## double perovskite OsMgSr2O6
HSE06 results
cell volume per atom: 12.2 Å3/atom

## monoclinic VCr2Te4 [C2/m, #12]
PBE results
cell volume per atom: 23.8 Å3/atom

## Cs2VBr6 [I4/mmm]
r²SCAN+U+rVV10 results
cell volume per atom: 32.8 Å3/atom

## TlAg2AsS4 [I222]
r²SCAN+rVV10 results
cell volume per atom: 23.0 Å3/atom

## tetragonal Sn2AuPdLa [P4/nmm, #129]
r²SCAN results
cell volume per atom: 23.4 Å3/atom

## monoclinic CuAgK2F6 [C2/m, #12]
r²SCAN results
cell volume per atom: 14.5 Å3/atom

## monoclinic Co3CuKO8 [C2/m, #12]
r²SCAN+U results
cell volume per atom: 13.7 Å3/atom

## clinopyroxene NaGe2VO6
r²SCAN results
cell volume per atom: 11.6 Å3/atom
experiment: volume = 11.60 Å³/atom (diffraction)

## CsPaO3 [Pm-3m]
PBE results
cell volume per atom: 17.7 Å3/atom

## tetragonal SnNiCa [P4/nmm, #129]
r²SCAN results
cell volume per atom: 22.4 Å3/atom

## monoclinic CrFe2Cu3O6 [C2/m, #12]
r²SCAN+U results
cell volume per atom: 11.3 Å3/atom

## cubic HgMgCs2F6 [Fm-3m, #225]
HSE06 results
cell volume per atom: 16.9 Å3/atom

## tetragonal SnCdCa2S4 [I4/mmm, #139]
vdW-DF-cx results
cell volume per atom: 22.3 Å3/atom

## rhombohedral PbTl4Te3 [R-3m, #166]
r²SCAN+rVV10 results
cell volume per atom: 34.5 Å3/atom
experiment: PbTl4Te3 (I4/mcm): volume = 31.96 Å³/atom (diffraction)

## Li2CuMn3O8 [C2/m]
r²SCAN+U results
cell volume per atom: 9.9 Å3/atom

## hexagonal Fe2BaO4 [P6322, #182]
r²SCAN results
cell volume per atom: 16.1 Å3/atom
experiment: Fe2BaO4 (Cmc21): volume = 15.47 Å³/atom (diffraction)

## triclinic TaHgBr7 [P1, #1]
r²SCAN+D4 results
cell volume per atom: 34.2 Å3/atom

## orthorhombic VZr4Sb3 [Cmcm, #63]
PBE results
cell volume per atom: 21.9 Å3/atom

## rhombohedral NbTaS4 [R3m, #160]
r²SCAN+rVV10 results
cell volume per atom: 19.7 Å3/atom

## cubic double perovskite IrNiSr2O6
PBE results
cell volume per atom: 12.4 Å3/atom

## NaBaPtH5 [Pmmm]
HSE06 results
cell volume per atom: 14.7 Å3/atom

## cubic AlYF6 [Fm-3m, #225]
PBE0 results
cell volume per atom: 15.7 Å3/atom

## monoclinic Fe2Rb3Br2Cl7 [C2/m, #12]
r²SCAN+U+rVV10 results
cell volume per atom: 26.4 Å3/atom

## triclinic V2CrScO6 [P1, #1]
r²SCAN+U results
cell volume per atom: 10.4 Å3/atom

## hexagonal Sn3CuTi3Sc2 [P63/mcm, #193]
PBE results
cell volume per atom: 19.5 Å3/atom

## orthorhombic EuCsBr3 [Pnma, #62]
r²SCAN+rVV10 results
cell volume per atom: 39.1 Å3/atom
experiment: volume = 40.32 Å³/atom (299 K, diffraction)

## triclinic BaCo2As2O8 [P-1, #2]
PBE results
cell volume per atom: 13.6 Å3/atom
experiment: BaCo2As2O8 (R-3): volume = 13.08 Å³/atom (293 K, diffraction)

## cubic perovskite ScLaO3
PBE results
cell volume per atom: 13.5 Å3/atom
experiment: ScLaO3 (Pnma): volume = 13.31 Å³/atom (diffraction)

## rhombohedral ZrTeI [R-3m, #166]
r²SCAN+rVV10 results
cell volume per atom: 31.2 Å3/atom

## orthorhombic AuCsO2 [Cmcm, #63]
r²SCAN results
cell volume per atom: 24.6 Å3/atom

## orthorhombic GaAgSeS [I212121, #24]
PBE results
cell volume per atom: 23.8 Å3/atom

## trigonal FeCuRb2Cl6 [P-3m1, #164]
r²SCAN+rVV10 results
cell volume per atom: 24.4 Å3/atom